Simulation summary

* 2H-Si: GGA-PBEsol a-axis lattice constant 3.827 angstrom, c-axis lattice parameter 6.324 angstrom, ρ 2.326 g/cm3, mean nearest-neighbor separation 2.348 angstrom, smallest first-neighbour distance of silicon 2.348 angstrom, maximum first-shell Si–neighbour separation r_max 2.366 angstrom; vs expt.: a = 3.8, c = 6.28 Å (Si(IV), hexagonal hP4, 293 K, metastable phase); Si (diamond, Fd-3m): density 2.3296 g/cm³ (298 K, X-ray density)
* Li-Ga compound Li3Ga2 (R-3m): GGA-PBEsol a-axis lattice constant 4.306 angstrom, c-axis lattice parameter 13.68 angstrom, ρ 3.634 g/cm3, mean nearest-neighbor separation 2.638 angstrom; vs expt.: a = 4.367, c = 13.896 Å (Al2Li3 type)
* magnesium mercury sulfide (MgHgS2) (P-4m2), biaxially strained by -1% in the (001) plane: GGA-PBEsol a-axis lattice constant 4.071 angstrom, c-axis lattice parameter 5.742 angstrom, ρ 5.044 g/cm3, mean nearest-neighbor separation 2.467 angstrom, smallest first-neighbour distance of sulfur 2.443 angstrom, maximum first-shell S–neighbour separation r_max 2.540 angstrom
* zinc-blende BP (F-43m), at a pressure of 5 GPa: GGA-PBEsol a-axis lattice constant 4.479 angstrom, ρ 3.090 g/cm3, mean nearest-neighbor separation 1.939 angstrom, smallest first-neighbour distance of boron 1.939 angstrom, maximum first-shell B–neighbour separation r_max 1.939 angstrom, volumetric strain -2.758 %; vs expt.: BP (cubic, F-43m) at ambient pressure: density 2.97 g/cm³; BP (zincblende, F-43m) at ambient pressure: a = 4.54 Å (298 K)
* SrAlGeH (P3m1), biaxially strained by +2% in the (0001) plane: GGA-PBEsol a-axis lattice constant 4.315 angstrom, c-axis lattice parameter 4.761 angstrom, ρ 4.072 g/cm3, mean nearest-neighbor separation 2.143 angstrom, smallest first-neighbour distance of strontium 2.528 angstrom, maximum first-shell Sr–neighbour separation r_max 2.528 angstrom; vs expt.: unstrained SrAlGeH (P3m1): a = 4.244 Å (powder diffraction)
* zinc-blende GaP (F-43m): GGA-PBEsol a-axis lattice constant 5.435 angstrom, ρ 4.165 g/cm3, mean nearest-neighbor separation 2.354 angstrom, smallest first-neighbour distance of phosphorus 2.354 angstrom, maximum first-shell P–neighbour separation r_max 2.354 angstrom; vs expt.: a = 5.451 Å (zincblende, 298 K), density 4138 kg/m³ (zincblende, 298 K)
* rock-salt ScSb (Fm-3m): GGA-PBEsol a-axis lattice constant 5.810 angstrom, ρ 5.647 g/cm3, mean nearest-neighbor separation 2.905 angstrom, mean bond length at the Sc site for 6-fold coordination 2.905 angstrom; vs expt.: a = 5.852 Å (diffraction)
* antifluorite Li2Te, at a pressure of 1.5 GPa: GGA-PBEsol a-axis lattice constant 6.347 angstrom, ρ 3.675 g/cm3, mean nearest-neighbor separation 2.748 angstrom, smallest first-neighbour distance of tellurium 2.748 angstrom, maximum first-shell Te–neighbour separation r_max 2.748 angstrom, volumetric strain -4.857 %; vs expt.: Li2Te (fluorite, Fm-3m) at ambient pressure: a = 6.5 Å (X-ray diffraction), density 3.39 g/cm³ (X-ray)
* SrGaSiH (P3m1), biaxially strained by +2.4% in the (0001) plane: GGA-PBEsol a-axis lattice constant 4.249 angstrom, c-axis lattice parameter 4.741 angstrom, ρ 4.176 g/cm3, strain perpendicular to the (0001) plane -2.038 %; vs expt.: unstrained SrGaSiH (P3m1): a = 4.188, c = 5.003 Å (diffraction)
* BN (P-6m2), biaxially strained by -3% in the (0001) plane: rev-vdW-DF2 a-axis lattice constant 2.437 angstrom, ρ 2.462 g/cm3, mean nearest-neighbor separation 1.407 angstrom, smallest first-neighbour distance of nitrogen 1.407 angstrom, maximum first-shell N–neighbour separation r_max 1.407 angstrom, strain perpendicular to the (0001) plane -0.113 %; vs expt.: unstrained BN (phase not stated): density 2.25 g/cm³ (ceramic, 0 to 5% porosity); unstrained BN (α-BN, graphite type, P-6m2): a = 2.504, c = 6.674 Å
* Ir-Al compound IrAl3 (P6_3/mmc), biaxially strained by -1.5% in the (0001) plane: r²SCAN a-axis lattice constant 4.206 angstrom, c-axis lattice parameter 7.780 angstrom, ρ 7.612 g/cm3, mean nearest-neighbor separation 2.497 angstrom, smallest first-neighbour distance of aluminum 2.428 angstrom, maximum first-shell Al–neighbour separation r_max 2.766 angstrom; vs expt.: unstrained IrAl3 (Na3As type, P63/mmc): c = 7.756 Å
* B3 AlAs, +1% uniaxial deformation along [111]: GGA-PBEsol a-axis lattice constant 5.685 angstrom, ρ 3.684 g/cm3, mean nearest-neighbor separation 2.459 angstrom, smallest first-neighbour distance of arsenic 2.459 angstrom, maximum first-shell As–neighbour separation r_max 2.470 angstrom, average Poisson strain -0.209 %; vs expt.: unstrained AlAs (F-43m): a = 5.662 Å; unstrained AlAs (cubic, F-43m): density 3.76 g/cm³ (300 K)
* hafnium germanide (Hf2Ge) (I4/mcm): GGA-PBEsol a-axis lattice constant 6.545 angstrom, c-axis lattice parameter 5.262 angstrom, ρ 12.66 g/cm3, mean nearest-neighbor separation 2.745 angstrom; vs expt.: a = 6.58, c = 5.37 Å (CuAl2 type)
* 3R-CaSi2 (R-3m): GGA-PBEsol a-axis lattice constant 3.810 angstrom, c-axis lattice parameter 15.66 angstrom, ρ 2.435 g/cm3, mean nearest-neighbor separation 2.622 angstrom, min. NN distance for Ca 3.058 angstrom; vs expt.: a = 3.825, c = 15.882 Å (3-layer polytype, powder X-ray diffraction); CaSi2 (C12, R-3m): density 2.5 g/cm³
* GaBP2 (P3m1), biaxially strained by +2.4% in the (0001) plane: GGA-PBEsol a-axis lattice constant 3.572 angstrom, c-axis lattice parameter 5.872 angstrom, ρ 3.647 g/cm3, mean nearest-neighbor separation 2.094 angstrom, smallest first-neighbour distance of phosphorus 1.978 angstrom, maximum first-shell P–neighbour separation r_max 2.339 angstrom
* scandium gallium nitride (Sc2GaN3) (I4/mmm): GGA-PBEsol a-axis lattice constant 3.122 angstrom, c-axis lattice parameter 13.13 angstrom, ρ 5.233 g/cm3, mean nearest-neighbor separation 2.151 angstrom